Computed values

LiZn2GaS4 [I-42m] / SevenNet-l3i5 (machine-learned potential) (remark: without LO-TO splitting) / top optical phonon: 386 cm⁻¹
Cd2HgS2Te [P3m1] / PBEsol (remark: without LO-TO splitting) / top optical phonon: 284 cm⁻¹
ordered In0.75Al0.25P [R3m] / HSE06 (remark: without LO-TO splitting) / top optical phonon: 441 cm⁻¹
Hf2ZrAl3 [Cmmm] / HSE06 (remark: without LO-TO splitting) / top optical phonon: 303 cm⁻¹
ordered Mo0.75W0.25O3 [P1], (001)-plane biaxial strain: -3% / PBEsol (remark: without LO-TO splitting) / top optical phonon: 1024 cm⁻¹
inverse perovskite Ca3SnO, (110)-plane biaxial strain: +2.25% / optPBE-vdW (remark: without LO-TO splitting) / top optical phonon: 282 cm⁻¹
La-Pd-Sn compound LaPd2Sn2 [C2/m] / MACE-MPA-0 (machine-learned potential) (remark: without LO-TO splitting) / top optical phonon: 180 cm⁻¹
tin platinum selenide (Sn2PtSe6) [P-31m], (0001)-plane biaxial strain: +1.5% / LDA (remark: without LO-TO splitting) / top optical phonon: 227 cm⁻¹
chalcopyrite CuAlS2, at 4 GPa / PBEsol (remark: without LO-TO splitting) / top optical phonon: 462 cm⁻¹ [measured: CuAlS2 (I-42d) at ambient pressure: highest zone-centre phonon = 446 cm⁻¹ (single crystal, 300 K, Raman scattering)]
V-Pd compound V5Pd [P4/mmm], at the lattice parameters of Ti5Pd / HSE06 (remark: without LO-TO splitting) / top optical phonon: 289 cm⁻¹
Ti-Co-Ag compound TiCoAg [I4mm] / PBEsol (remark: without LO-TO splitting) / top optical phonon: 274 cm⁻¹
cubic SrFeO3 / r²SCAN (remark: without LO-TO splitting) / top optical phonon: 536 cm⁻¹ [measured: highest zone-centre phonon = 559 cm⁻¹ (cubic perovskite, 300 K, far-infrared ellipsometry)]